{"formula": "monoclinic sodium azide", "xc": "DFT-PBEsol", "low-frequency dielectric constant": 5.0, "lab value": "NaN3 (R-3m): static permittivity 6.4"}
{"formula": "AlGaI8Li2", "sg": "C2, #5", "case": "uniaxial strain ∥ [001]: -1.5%", "xc": "hybrid DFT (HSE06)", "calculated band gap [eV]": 3.79}
{"formula": "In3PdZn4", "sg": "P4/mmm, #123", "xc": "DFT (r2SCAN)", "remark": "without LO-TO splitting", "highest optical phonon frequency at Γ [cm^-1]": 178}
{"formula": "Ba2AgCuTe2F2", "sg": "P-4m2", "case": "at 4 GPa", "xc": "hybrid DFT (HSE06)", "calculated band gap [eV]": 2.26}
{"formula": "SSe3SnZn3", "sg": "Pmm2, #25", "xc": "DFT-PBEsol", "E_f [eV per atom]": -0.50}
{"formula": "BiGaO6S", "sg": "P312, #149", "xc": "r2SCAN+D3(BJ)", "low-frequency dielectric constant": 34.6}
{"formula": "δ-Al3Pd2", "xc": "DFT (r2SCAN)", "remark": "without LO-TO splitting", "highest optical phonon frequency at Γ [cm^-1]": 338}
{"formula": "ClLiO2", "sg": "Cmcm, #63", "xc": "DFT (r2SCAN)", "low-frequency dielectric constant": 4.9}
{"formula": "CN", "sg": "Pnnm, #58", "case": "uniaxial strain ∥ [010]: +1%", "xc": "DFT (r2SCAN)", "remark": "without LO-TO splitting", "highest optical phonon frequency at Γ [cm^-1]": 1345, "lab value": "unstrained CN (Pbca): highest zone-centre phonon 2340 cm⁻¹ (20 K, Raman spectroscopy)"}
{"formula": "Ag2LiNaSe4Zn2", "sg": "C222, #21", "xc": "vdW-DF2", "mean atomic volume [Å³/atom]": 32.5}
{"formula": "AlRuTi", "sg": "I4mm, #107", "case": "[110]–[001] shear strain: +6.75%", "xc": "LDA (VWN)", "magnetization M [μ_B/atom]": 0.00}
{"formula": "K2Li2SeTe", "sg": "P4mm, #99", "case": "+2.4% strain along the [110] axis, no transverse cell relaxation", "xc": "DFT (r2SCAN)", "mean nearest-neighbour distance [angstrom]": 2.967, "shortest Te–X distance (X in the first shell) [angstrom]": 2.834, "maximum first-shell Te–neighbour separation r_max [angstrom]": 2.834}